Computed values

Within PBEsol, CuDy2Ga (space group P4/mmm, No. 123) (uniaxial strain ε = -1.5% along [001]) (remark: not the ground state) is found to have a magnetic moment per atom of 2.35 Bohr magnetons per atom. Within HSE06, Ba3NiNb2O9 (space group P-3m1) (-0.75% uniaxial strain along [11-20]) is found to have a magnetic moment per atom of 0.13 Bohr magnetons per atom. As measured, unstrained Ba3NiNb2O9 (P-3m1) has a saturation moment per atom of 0.1467 μB (polycrystal, in a saturating field, 1.4 K, high-field DC magnetization). Within HSE12, CoLiPbZr (space group P42/mmc, No. 131) is found to have a magnetic moment per atom of 0.25 Bohr magnetons per atom. Within SOGGA, Mn3MoSe4 (space group P-43m, No. 215) (fixed MoMn3Te4 cell) (remark: doubtful) is found to have a magnetic moment per atom of 1.37 Bohr magnetons per atom.